Calculations on LaSb₂B₂N in #139 with HSE06 hybrid DFT yield a density of states within about 0.2 eV of the Fermi level of 0.245 states/eV per atom.
Calculations on CsLaS2 in R-3m with DFT (PBEsol) yield a lowest optical phonon at the zone centre (negative if imaginary) of 55.70 cm⁻¹, a mean lattice thermal conductivity at 300 K of 2.786 W/(m K), a lattice thermal conductivity across the c axis at 300 K of 3.202 W/(m K), a lattice thermal conductivity along the c axis at 300 K of 1.955 W/(m K) and a mean lattice thermal conductivity at 300 K with a single isotope of each element of 2.790 W/(m K).
Calculations on In₂Ga₃N₅ in #119 with AM05 yield a mean electron effective mass of 0.08 electron masses.
Calculations on ZrMoS₂Te₂ in #156 with r2SCAN meta-GGA yield a density of states within about 0.2 eV of the Fermi level of 0.272 states/eV per atom.
Calculations on MgSc₂GeO₆ in #164 (+1.6% (0001) biaxial strain, out-of-plane dimension fixed) with M05-2X yield a theoretical band gap of 3.23 eV.
Calculations on Cs₂Na₂Mg₄AsP₃ in #107 with SCAN+rVV10 yield a formation energy of -0.74 eV per atom.
With DFT (PBEsol), we obtain for Mg₂Sn₃S₅ in #166 a theoretical band gap of 0.00 eV.
With HSE06 hybrid DFT, we obtain for Mg₂SiSn in #139 a formation energy of 0.07 eV per atom.
With r2SCAN meta-GGA, we obtain for ε-Ag₃Sn in #59 (-1.5% uniaxial strain parallel to [010]) a lowest optical phonon at the zone centre (negative if imaginary) of 60.16 cm⁻¹.
Calculations on ScInAuAl in #47 with DFT-LDA yield a density of states within about 0.2 eV of the Fermi level of 0.456 states/eV per atom.
Calculations on Al2SeSBr2 in P-1 (on the lattice of Al2SeSCl2) with HSE06+D3 yield a theoretical band gap of 4.28 eV.
With DFT (PBEsol), we obtain for Hf₂VC₂ in #166 a bulk modulus of 174 GPa.
With r²SCAN+rVV10, we obtain for Ti6CSb in R-3 a density of states within about 0.2 eV of the Fermi level of 0.583 states/eV per atom.
With DFT (PBEsol), we obtain for CdHg₂ZnS₄ in #8 (-1% uniaxial strain parallel to [100]) a volume of 23.4 Å³ per atom.
With SevenNet-0 (machine-learned potential), we obtain for Mg₃AlN₃ in #123 a volume of 11.7 Å³ per atom.
With HSE06 hybrid DFT, we obtain for Mn2GeSe4 in Cmmm (remark: not the ground state) a formation energy of -0.64 eV per atom.
With r²SCAN+rVV10, we obtain for Zr₂AlN in #166 (remark: doubtful: it includes the strain energy of another functional's geometry) a formation energy of -1.21 eV per atom.
Calculations on Cs₂LiWF₆ in #225 with r²SCAN+D3(BJ)+SOC yield a formation energy of -2.62 eV per atom.
Calculations on NbCr₂C₂N in #38 with DFT-LDA yield a density of states within about 0.4 eV of the Fermi level of 0.394 states/eV per atom.
With LDA (VWN), we obtain for Ti₃S₄Te₂ in #164 a density of states within about 0.2 eV of the Fermi level of 0.439 states/eV per atom.
Calculations on ZrPt2S2Te4 in P3m1 (+0.75% biaxial strain in the (0001) plane) with r²SCAN+rVV10 yield a volume of 24.3 Å³ per atom.
With HSE06 hybrid DFT, we obtain for La₃ZnGa₂ in #123 a density of states within about 0.2 eV of the Fermi level of 0.609 states/eV per atom, a shear modulus (Hill average) of 30.08 GPa, a Young's modulus (Hill average) of 75.60 GPa, an elastic constant C11 of 78.93 GPa, an elastic constant C12 of 33.12 GPa and an elastic constant C13 of 40.68 GPa.
With DFT (PBEsol), we obtain for ScPtAl in P-62m a volume of 17.2 Å³ per atom.
With r2SCAN meta-GGA, we obtain for K₂PtP₂ in #63 a volume of 26.4 Å³ per atom.
Calculations on Ni₂MoWGe₄Si₄ in #21 (in the unit cell of Ti₂MoWGe₄Si₄) with vdW-DF yield a density of states within about 0.4 eV of the Fermi level of 0.671 states/eV per atom.
Calculations on YSbV₂O₈ in #119 with DFT-LDA (remark: without LO-TO splitting) yield a highest zone-center phonon frequency of 905 cm⁻¹.
With r2SCAN meta-GGA, we obtain for MgHfPtZn in #216 (biaxially strained by +1.5% in the (001) plane) a volume of 17.0 Å³ per atom.
With AM05, we obtain for HfZr₃P₂ in #107 a density of states within about 0.2 eV of the Fermi level of 0.539 states/eV per atom.
With HSE06 hybrid DFT, we obtain for LaIrPt in #74 a lowest optical phonon at the zone centre (negative if imaginary) of 59.31 cm⁻¹.
With r2SCAN meta-GGA, we obtain for Ti₂Pd₂GeSi in #160 a hole mass (harmonic mean over directions) of 0.809 m_e.
Measurements on MgGeO3 (R-3) find a highest zone-centre phonon of 722 cm⁻¹ (powder, Raman and infrared spectroscopy). Calculations on MgGeO3 in C2/m with DFT (PBEsol) (remark: without LO-TO splitting) yield a highest zone-center phonon frequency of 829 cm⁻¹.
Calculations on TiBiS₂ in #187 (+1.8% [11-20]/[0001] shear strain) with SCAN yield a net magnetic moment of 0.23 μB per atom.